First-principles data

Task: estimate the N12 result for B2 iron monosilicide.
Answer: calculated energy band gap 0.00 eV
As measured, FeSi (B20 cubic chiral, P213) has a band gap of 0.06 eV (single crystal, electrical resistivity).

Q: What does DFT (PBEsol) give for ZnAl₂C in R3̄m?
A: The volume is 14.5 Å³ per atom.

Q: What does hybrid DFT (HSE06) give for ScAl₃N₄ in R3m ((112̄0) plane strained biaxially by -2.25%)?
A: The volume is 11.0 Å³ per atom.

Task: estimate the DFT (PBEsol) result for MnFe₅PtCo in Amm2.
Answer: density of states within about 0.2 eV of the Fermi energy 0.799 states/eV per atom, spin polarisation in the vicinity of the Fermi level 10.94 % and maximum local spin moment 2.860 μ_B

Q: What does revTPSS give for CoCuO₄ in Cmmm?
A: The magnetization M is 0.38 μ_B/atom.

Task: estimate the DFT (PBEsol) result for ZrTa₂Fe₃ in P4/mmm (spin-unpolarized).
Answer: calculated energy band gap 0.00 eV

Task: estimate the DFT (PBEsol) result for CsNa₂TaSe₃O in Cm (under an applied pressure of 3 GPa).
Answer: electron effective mass 1.49 m0

Q: What does DFT (PBEsol) give for Rb₃BiAs₆Se₁₂ in P3̄?
A: The formation energy is -0.42 eV/atom.

Task: estimate the v2-sregTM result for Ag₂PuCl₆ in C2/m (remark: doubtful).
Answer: electron effective mass 5.96 m0

Q: What does DFT (r2SCAN) give for ZrNbCN in Pmma (+1% biaxial strain in (001), no Poisson relaxation)?
A: The ⟨dNN⟩ is 2.268 Å, the smallest first-neighbour distance of carbon is 2.270 Å and the maximum distance from C to its first-shell neighbors is 2.322 Å.

Q: What does GW (G0W0@r2SCAN) give for Mg4Zn4Se7Te in P3m1?
A: The calculated minimum vertical band gap is 2.256 eV.

Task: estimate the DFT (PBEsol) result for Au3Cu in Pmmn (+1.6% biaxial strain in the (001) plane).
Answer: volume 15.9 Å³ per atom
In experiments on unstrained Au3Cu (Pm-3m), the volume is 15.58 Å³/atom (diffraction).

Task: estimate the DFT (PBEsol) result for FeNi4Zn3 in P4/mmm (+1% biaxial strain in the (001) plane).
Answer: lattice constant a 2.627 Å, unit-cell edge length c 13.18 Å, density ρ 8.887 g cm⁻³, ⟨dNN⟩ 2.474 Å, smallest first-neighbour distance of nickel 2.451 Å and maximum distance from Ni to its first-shell neighbors 2.627 Å

Q: What does DFT-LDA give for Y₂ScAlO₆ in R3̄ (+1.6% [0001] uniaxial strain, lateral dimensions fixed)?
A: The strain-induced change in total energy is 2.256 meV per atom and the tension-positive uniaxial stress is 4.081 GPa.

Task: estimate the DD-RSH-CAM result for CsICl₆ in R3̄ (-4.5% biaxial strain in (0001), no Poisson relaxation).
Answer: calculated energy band gap 4.21 eV

Q: What does r2SCAN+D3(BJ)-ATM give for LaCu₃O₄ in Pm3̄n (under an applied pressure of 4 GPa)?
A: The volume is 11.5 Å³ per atom.

Task: estimate the PET-MAD-S 1.6 (machine-learned potential) result for SrCF in C2/m ((001) plane strained biaxially by -4.5%).
Answer: volume 16.8 Å³ per atom

Q: What does GFN1-xTB (tight binding) give for Si2C3 in C2/m (+1% uniaxial strain along [100])?
A: The volume is 10.5 Å³ per atom.

Task: estimate the DFT (PBEsol) result for Sr₄AuZn₃ in Pmm2.
Answer: Debye temperature from elastic constants 166.6 K

Task: estimate the DFT (PBEsol) result for Sn₃P₄ in P4̄3m.
Answer: electron effective mass 0.28 m0

Q: What does hybrid DFT (HSE06) give for AuAl in P21/m (+1% uniaxial strain along [001])?
A: The density of states within about 0.2 eV of the Fermi energy is 0.203 states/eV per atom.

Q: What does DFT-LDA give for UAu₂Si₂ in I4/mmm?
A: The density of states within about 0.4 eV of the Fermi energy is 1.566 states/eV per atom and the maximum local spin moment is 2.236 μ_B.
Experimentally, UAu2Si2 (I4/mmm) has an ordered moment of 0.9 μB (for U, give or take 0.1, in an up-up-down pattern of equal moments, at 2 K, by neutron diffraction and magnetisation, on a single crystal).

Task: estimate the DSH result for β-tridymite silicon(IV) oxide.
Answer: calculated energy band gap 10.56 eV
Experimentally, SiO2 (phase not stated) has a band gap of 9.0 eV (300 K).

Q: What does HSE06+D3(BJ) give for SiH₃BrClF in Pnma (remark: doubtful)?
A: The hole effective mass (harmonic mean over directions) is 3.698 m0.